Formula & Space group & Case & Functional & Remark & Result & observed \\
\hline
CdTl2Te4 & I-4 & - & DFT-PBEsol & - & average volume per atom 35.0 Å3/atom & - \\
zinc-blende boron nitride & - & +1.2% uniaxial deformation along [110] & DFT-PBEsol & - & average volume per atom 5.9 Å3/atom & unstrained BN (F-43m): volume = 5.91 Å³/atom (diffraction) \\
fcc calcium & - & - & DFT-PBEsol & - & bulk modulus B 18 GPa & bulk modulus = 17 GPa (fcc) \\
RhMg & Pm-3m & on the lattice of RhAl & DFT-r2SCAN & doubtful & DOS within ~0.2 eV of E$_F$ 0.415 states/eV per atom; ⟨v$_F$⟩ 8.344 10⁵ m/s & - \\
B1 lithium chloride & - & - & HSE06@PBE & - & calculated band gap E$_g$ 7.88 eV & band gap = 9.4 eV (rock salt, mostly low-temperature values) \\
TaWMoRu & F-43m & - & DFT-PBEsol & - & softest optical mode frequency at q = 0 (negative if unstable) 121.9 cm⁻¹ & - \\
diamond (carbon) & - & +1.6% uniaxial deformation along [001] & RPBE & - & energy relative to the unstrained structure 4.453 meV atom⁻¹; σ (uniaxial, tension positive) 15.85 GPa & - \\
wurtzite zinc sulphide & - & - & PET-OMat-S+D3(BJ) (machine-learned potential) & - & average volume per atom 19.5 Å3/atom & volume = 19.81 Å³/atom (diffraction) \\